First-principles data

[SevenNet-0 (machine-learned potential)] LuScO₃ [P3m1], under biaxial strain of +3.6% in the (0001) plane: volume = 12 A^3/atom
[DFT (PBE)] Al₂GaScN₄ [Cm], under biaxial strain of +1.6% in the (010) plane: volume = 12 A^3/atom
[DFT (PBE)] NbZrHf₂O₈ [C222]: volume = 14 A^3/atom
[DFT (PBE)] rutile MnF2 [P42/mnm]: volume = 14 A^3/atom [measured: volume 13.10 Å³/atom (diffraction)]
[DFT (LDA)] BaSrSnTiO6 [Pmm2]: volume = 13 A^3/atom
[PET-MAD-S 1.6 (machine-learned potential)] zinc-blende hafnium nitride, under biaxial strain of +2% in the (110) plane: volume = 15 A^3/atom [measured: unstrained HfN (Fm-3m): volume 11.53 Å³/atom (diffraction)]
[DFT (PBEsol)] TaVN2 [Pmm2]: volume = 10 A^3/atom
[r2SCAN+D3(BJ)-ATM] In5ScN6 [P31m]: volume = 15 A^3/atom
[DFT (PBE)] NbTa₂AsO₁₀ [Pm], at 15 GPa: volume = 13 A^3/atom
[DFT (PBEsol)] Na₂PO₈Cl [P3], uniaxial strain ∥ [0001]: +3%: volume = 25 A^3/atom
[DFT (PBE)] Ti4NbN5 [R-3m], -0.75% uniaxial strain along [11-20]: volume = 10 A^3/atom
[MACE-MPA-0 (machine-learned potential)] AuLiO [Fddd], uniaxial strain ∥ [100]: -1.5%: volume = 13 A^3/atom
[SevenNet-0 (machine-learned potential)] AlScLa₂O₆ [P4/mmm], at 5 GPa: volume = 12 A^3/atom
[rev-vdW-DF2] SnMnCl₆ [R3]: volume = 25 A^3/atom
[DFT (PBE)] CoCu [P-6m2], -1.6% biaxial strain in the (10-10) plane: volume = 11 A^3/atom
[DFT (PBEsol)] SnCu [P6/mmm], under biaxial strain of -1.2% in the (0001) plane: volume = 19 A^3/atom [measured: unstrained SnCu (P63/mmc): volume 19.33 Å³/atom (diffraction)]
[DFT (PBE)] K₄P₃Br₃ [Cm], at 1.5 GPa: volume = 35 A^3/atom
[DFT (PBEsol)] MoWSr₂O₆ [Fm3̄m] (remark: doubtful): volume = 12 A^3/atom
[MACE-MPA-0 (machine-learned potential)] Cd₄SeTe₃ [P3m1], under biaxial strain of -1% in the (0001) plane: volume = 35 A^3/atom
[SevenNet-l3i5+D3(BJ) (machine-learned potential)] alpha-aluminum arsenate, under biaxial strain of +4.5% in the (0001) plane: volume = 15 A^3/atom [measured: unstrained AlAsO4 (P3121): volume 13.61 Å³/atom (173 K, diffraction)]
[PET-OMat-S (machine-learned potential)] SnGe [P6₃mc]: volume = 30 A^3/atom
[DFT (PBEsol)] bcc niobium, under biaxial strain of +1% in the (001) plane: volume = 18 A^3/atom [measured: unstrained Nb (Im-3m): volume 17.98 Å³/atom (diffraction)]
[DFT (PBEsol)] InRbCs₂F₆ [Fm3̄m]: volume = 21 A^3/atom
[GFN1-xTB (tight binding)] B₄SbN₃ [P4̄3m]: volume = 9 A^3/atom